How well do first-principles methods describe Zr5Pb3 (P63/mcm)?

Lattice constant a: calculated: HSEsol 8.522 Å; MS2 8.571 Å; r²SCAN-L 8.641 Å; BEEF-vdW 8.686 Å; GGA-PBEsol 8.548 Å; r²SCAN 8.623 Å; LDA 8.482 Å; BLYP 8.789 Å; HSE 8.57 Å; PBE0 8.589 Å; GGA-PBE 8.657 Å; r²SCAN+D4 8.611 Å; B3LYP 8.696 Å; LAK 8.755 Å | experiment: 8.529 Å (D8_8); 8.53 Å (Mn5Si3 type)
Lattice constant c: calculated: PBE0 5.837 Å; vdW-DF3-opt2 5.828 Å; rev-vdW-DF2 5.835 Å; HSE 5.843 Å; optB86b-vdW 5.828 Å; GGA-PBE 5.875 Å; LDA 5.746 Å; BLYP 5.969 Å; GGA-PBEsol 5.795 Å; r²SCAN-L 5.874 Å; revTPSS 5.817 Å; vdW-DF-cx 5.802 Å; r²SCAN+D3 5.827 Å; r²SCAN 5.87 Å | experiment: 5.864 Å (D8_8); 5.852 Å (diffraction)
Band gap: calculated: r²SCAN+rVV10 0.00 eV; r²SCAN 0.00 eV; GGA-PBEsol 0.00 eV; GGA-PBE 0.00 eV | experiment: 0 eV (D8_8, a metal, no gap)